* Ba5YO6 in C2/m: r²SCAN+rVV10 bulk modulus 86 GPa
* Ti4WIr3 in P4/mmm: r2SCAN meta-GGA density 13.08 g/cm³, energy above competing phases 74 meV/atom, cohesive energy 6.73 eV/atom, states at Fermi level 0.79 per eV per atom
* NaNb6Se8 in P-3: r2SCAN meta-GGA shear modulus 51 GPa, Young's modulus 127 GPa
* Cu2BeGeS4 in I-42m: HSE06 hybrid DFT magnetic moment 0.00 μB/atom
* Sr14Nb6O29 in P1, neutral V_O: HSE06 hybrid DFT change of the net moment by a vacancy 0.00 μB
* Ge(TeO3)2 in P21/c: HSE06+D3 volume 14.5 Å³/atom [observed: volume = 14.81 Å³/atom (293 K, diffraction)]
* PtO (platinum(II) oxide) in P42/mmc, F_i: r2SCAN meta-GGA binding energy of one added F atom -0.17 eV, volume that one added F atom takes up 7.8 Å³, change of the cell's net moment with one F atom added 0.00 μB
* MnRh4Ge2 in R-3m, (0001) surface: r2SCAN meta-GGA surface energy 1.54 J/m2
* CaIrO3-type magnesium metagermanate: r2SCAN meta-GGA volume 9.1 Å³/atom [observed: MgGeO3 (C2/c): volume = 10.88 Å³/atom (293 K, diffraction)]
* MAX-phase Ta2GaC: r2SCAN meta-GGA shear modulus 122 GPa, Young's modulus 307 GPa
* ThCo2Ge2 in I4/mmm: r2SCAN meta-GGA volume 16.7 Å³/atom
* Cs2GeO2Se in P-1: r²SCAN+rVV10 magnetic moment 0.00 μB/atom